Within DFT (PBEsol), the yttrium bismuth oxide Y2BiO2 (I4/mmm, #139) (remark: without LO-TO splitting) is found to have a highest phonon wavenumber at q = 0 (without LO–TO splitting) of 535 1/cm. WSSe (P3m1, #156) was studied in GFN1-xTB (tight binding), where its atomic volume equals 17.9 Å^3/atom. Within DFT (PBE), the scandium gallium nitride ScGaN2 (P3m1, #156) is found to have an atomic volume of 10.7 Å^3/atom. Pb2ZrNbO6 (P4/mmm) (+3.6% shear strain between [110] and [001]) was studied in DFT (PBEsol) (remark: doubtful: the cells may differ in a second way, such as a distortion that only some of them made, so their differences needn't come from the stated change), where its electronic density of states near the Fermi level (within about 0.2 eV) equals 0.316 states/eV per atom, its strain energy Es equals -0.490 meV atom⁻¹ and its σ_shear equals 0.911 GPa. Within LAK, Mo4Se5S3 (Cm) (+0.5% uniaxial strain along [010]) is found to have a calculated Eg (direct) of 1.625 eV. Within PET-MAD-S 1.6 (machine-learned potential), the yttrium hafnium carbide YHfC2 (R-3m, #166) (at the lattice parameters of YNbC2) is found to have a minimum optical phonon frequency ω_min at the Γ point (imaginary modes negative) of 153.9 1/cm. Al5NP3As (Imm2, #44) was studied in GFN1-xTB (tight binding), where its atomic volume equals 19.5 Å^3/atom. the barium lanthanum niobium oxide Ba2LaNbO6 (C2/m, #12) was studied in DFT (PBEsol), where its minimum first-shell distance around La equals 2.368 Å and its distance from La to its farthest first-shell neighbor equals 2.374 Å. Within DFT (PBEsol), the silver copper chloride AgCuCl2 (P3m1, #156) is found to have a minimum optical phonon frequency ω_min at the Γ point (imaginary modes negative) of 21.97 1/cm. A 2D sheet of GeTe was studied in DFT (PBE), where its VBM depth below vacuum equals 4.26 eV. Within DFT (PBEsol), Ta2As3P (Cm, #8) is found to have an atomic volume of 17.2 Å^3/atom. Within DFT (PBEsol), a sheet of C (-2.4% biaxial strain in its plane) (remark: without LO-TO splitting) is found to have a highest phonon wavenumber at q = 0 (without LO–TO splitting) of 1725 1/cm. SrCaCu2S4 (P4/mmm) was studied in DFT (PBE) (remark: doubtful), where its electronic density of states near the Fermi level (within about 0.2 eV) equals 0.285 states/eV per atom. Within PET-OMat-S (machine-learned potential), the lanthanum nickel silicide LaNiSi (I4_1md, #109) (biaxially strained by -4.5% in the (001) plane) is found to have an atomic volume of 19.7 Å^3/atom. Within DFT (PBE), VW intermetallic (Pm-3m, #221) is found to have an electronic density of states near the Fermi level (within about 0.4 eV) of 0.770 states/eV per atom. Within MACE-MPA-0 (machine-learned potential), K3Sb2Cl9 (P321, #150) (biaxially strained by +1.5% in the (0001) plane) is found to have a strain energy Es of 0.689 meV atom⁻¹ and a mean in-plane stress (negative in compression) of 0.207 GPa. the hafnium tantalum tungsten carbide HfTa4W2C7 (R3m, #160) (biaxially strained by -1.5% in the (0001) plane) was studied in DFT (PBEsol), where its calculated electronic band gap equals 0.00 eV. the tungsten molybdenum oxide WMoO6 (Imma, #74) (biaxially strained by +3% in the (001) plane) was studied in PET-MAD-S 1.6 (machine-learned potential), where its strain energy Es equals 28.88 meV atom⁻¹ and its mean in-plane stress (negative in compression) equals 10.95 GPa. GeSi4C4Sn (P3m1, #156) (under 6 GPa) was studied in DFT-LDA, where its calculated electronic band gap equals 0.00 eV. the barium lead oxide Ba2PbO4 (I4/mmm, #139) (at the lattice parameters of Ba2HfO4) was studied in DFT (PBEsol) (remark: without LO-TO splitting), where its highest phonon wavenumber at q = 0 (without LO–TO splitting) equals 708 1/cm. GaAl4P3As2 (Imm2, #44) (biaxially strained by +3% in the (001) plane) was studied in DFT (PBE), where its calculated Eg (direct) equals 1.488 eV. Within PET-OMat-S (machine-learned potential), Pt3Ni3Ge2Si (Pm, #6) (biaxially strained by -1.5% in the (001) plane) is found to have a strain energy Es of 3.478 meV atom⁻¹ and a mean in-plane stress (negative in compression) of -2.672 GPa. Within HSE06@PBE, W2S3Se (P3m1) is found to have a calculated electronic band gap of 1.27 eV. the lutetium strontium vanadium oxide LuSr2VO6 (P4/mmm, #123) was studied in PET-MAD-S 1.6 (machine-learned potential), where its atomic volume equals 13.1 Å^3/atom. Within GFN1-xTB (tight binding), the gallium aluminum arsenide GaAl2As3 (Imm2, #44) (-1.2% [100] uniaxial strain) is found to have an atomic volume of 22.3 Å^3/atom. Within DFT (r2SCAN), antifluorite Rh2P is found to have an E_form of -0.83 eV per atom. the silver vanadium oxide Ag4VO4 (I-4, #82) (biaxially strained by +1% in the (100) plane) was studied in optB88-vdW (remark: doubtful), where its electronic density of states near the Fermi level (within about 0.2 eV) equals 0.200 states/eV per atom. the indium gallium nitride InGaN2 (Cm, #8) (+0.8% [100] uniaxial strain) was studied in GLLB-SC, where its calculated Eg (direct) equals 1.005 eV. Experimentally, In0.5Ga0.5N (alloy, wurtzite, P63mc) has a band gap of 1.75 eV (film, 295 K, optical absorption). the scandium gallium aluminum nitride ScGa2AlN4 (P3m1, #156) (under 4 GPa) was studied in DFT (PBE), where its calculated Eg (direct) equals 2.507 eV. A 2D sheet of bismuth sulfide Bi2S3 was studied in DFT-LDA, where its mh* (harmonic average over directions) equals 0.561 m0. Within MACE-MPA-0 (machine-learned potential), Cr2NF (R-3m, #166) is found to have an atomic volume of 14.7 Å^3/atom. Within DFT (PBEsol), MoP (P-6m2) (-1.5% biaxial strain in the (0001) plane) is found to have an atomic volume of 13.9 Å^3/atom. Experimentally, unstrained MoP (P-6m2) has a volume of 14.35 Å³/atom (diffraction).